Compound  Symmetry  Case  Functional  Remark  Top optical phonon [cm-1]  experiment
monoclinic AlBiGa2O6  Cm, no. 8  -  DFT-PBEsol  without LO-TO splitting  698  -
tetragonal Cd2BaPAs  P4mm, no. 99  -  DFT-PBE  without LO-TO splitting  267  -
trigonal ReSSe  P-3m1, no. 164  -  DFT (LDA)  without LO-TO splitting  384  -
tetragonal Ga2YLuO6  P4/mmm, no. 123  -  SevenNet-0 (machine-learned potential)  without LO-TO splitting  781  -
tetragonal hafnium zirconate  P-4m2, no. 115  external pressure of 9 GPa  PET-OMat-S (machine-learned potential)  without LO-TO splitting  671  -
rhombohedral Mg4CdS4Te  R3m, no. 160  -  MACE-MPA-0 (machine-learned potential)  without LO-TO splitting  364  -
cubic potassium hexachloroniobate(V)  F-43m, no. 216  +2.4% biaxial (001) strain at constant perpendicular cell length  SevenNet-l3i5+D3(BJ) (machine-learned potential)  without LO-TO splitting  354  -
rhombohedral tetraaluminium tricarbide  -  +1.5% (0001) biaxial strain  CHGNet 0.3.0 (machine-learned potential)  without LO-TO splitting  733  unstrained Al4C3 (R-3m): highest zone-centre phonon 864.4 cm⁻¹ (powder, Raman)